SnGeSi₃ (Imm2) by HSE06 hybrid DFT => calculated E_g (direct) 1.196 eV
CoCu6Al7 (P2/m) by vdW-DF (remark: doubtful: it includes the strain energy of another functional's geometry) => formation enthalpy -0.20 eV atom⁻¹
Zn₄PbGeO₈ (C2/m) by DFT (PBEsol) => photon energy at which the absorption coefficient reaches 10 μm⁻¹ 2.642 eV, optical reflectivity at a wavelength of 589 nm 17.75 %, refractive index at a wavelength of 589 nm 2.412, imaginary refractive index (589 nm) 0.299, refractive index at a wavelength of 193 nm 2.204, imaginary refractive index (193 nm) 0.938
Pb₄GeS₅ (I4), (001) biaxial strain, ε = -2.4% by DFT (PBEsol) => photon energy at which the absorption coefficient reaches 10 μm⁻¹ 1.140 eV, optical reflectivity at a wavelength of 589 nm 50.16 %, refractive index at a wavelength of 589 nm 5.073, imaginary refractive index (589 nm) 1.958, refractive index at a wavelength of 193 nm 1.106, imaginary refractive index (193 nm) 1.858
Fe₅Co₆Ga (Cmmm) by DFT (PBEsol) => aggregate compressional wave velocity V_P 6.284 km/s, speed of sound (shear waves, polycrystal) 3.382 km/s, θ_D from elastic constants 504.2 K
Sr₂BiI (R-3m) by DFT (PBEsol) => formation enthalpy -1.33 eV atom⁻¹
CsFeO₆I (P312), at p = 5 GPa by SCAN => net magnetic moment μ 0.22 Bohr magnetons per atom
Cd₂CoC₁₀N₄O₈H₁₄Cl₄ (P-1) by DSH => net magnetic moment μ 0.07 Bohr magnetons per atom
Mn₂FeAl₃ (P4/mmm), (001) biaxial strain, ε = +2% by DFT (PBEsol) => unit-cell edge length a 2.901 Å, c 8.807 Å, calculated density 5.527 g/cc, mean nearest-neighbor separation 2.500 Å, shortest Al–X distance (X in the first shell) 2.454 Å, longest Al bond length in the first coordination shell 3.057 Å
NbRu4Al3 (P4/mmm) by r2SCAN meta-GGA => formation enthalpy -0.75 eV atom⁻¹
Pb3SnHf2O9 (P4/mmm), at 1.5 GPa by r2SCAN meta-GGA (remark: doubtful) => hole conductivity effective mass (directional harmonic mean) 1.672 m0
carbon dioxide (P4₂/mnm), at p = 6 GPa by HSE06+D3 => volume strain ε_V -26.43 %
TiVFeCo (F-43m) by r2SCAN meta-GGA => DOS near E_F (about ±0.2 eV) 0.764 states/eV per atom, avg. Fermi velocity v_F 2.704 10⁵ m/s, electron spin polarization in an energy window around E_F 60.95 %, largest on-site spin moment 1.596 μB
Hf3ZrS8 (R-3m), +1.2% uniaxial strain along [1-100] by HSE06+D3 => electron band mass 0.49 m0
cesium fluorosilicate (Fm-3m), (111) biaxial strain, ε = +2% by evGW0@PBEsol => calculated E_g (direct) 11.37 eV
Sr₂ZrHfO₆ (Fm-3m) by r2SCAN meta-GGA (remark: doubtful) => hole conductivity effective mass (directional harmonic mean) 1.300 m0
Li2MgCl2Br2 (Cmmm) by DFT-LDA => volume per atom 19.7 Å³ per atom
Pb₄PSbBr₂ (P2/m) by HSE12s => calculated VBM–CBM gap 0.00 eV
Ag₂CdPbO₄ (P2/m) by HSE06 hybrid DFT => calculated VBM–CBM gap 0.00 eV
Sb₃Se₃O₂ (I4/mmm) by rev-vdW-DF2 => calculated VBM–CBM gap 0.00 eV
NiPtO₄ (P-3m1), -2% axial strain in the [0001] direction by r²SCAN+rVV10 => hole conductivity effective mass (directional harmonic mean) 2.409 m0, elastic strain energy 0.630 meV/atom, uniaxial stress σ (positive in tension) -0.974 GPa
vanadium aluminum carbide (R-3m) by RPA@r²SCAN => formation enthalpy -0.45 eV atom⁻¹; vs measured: V2AlC (P63/mmc): formation enthalpy = -188.3 kJ/mol (298 K, from measured equilibrium temperature)
zircon-type ytterbium arsenate, +3% axial strain in the [001] direction by r2SCAN meta-GGA (remark: 4f levels left out) => elastic strain energy 9.213 meV/atom, uniaxial stress σ (positive in tension) 7.706 GPa
PtPdIr6Si4 (Pm) by BEEF-vdW => calculated VBM–CBM gap 0.00 eV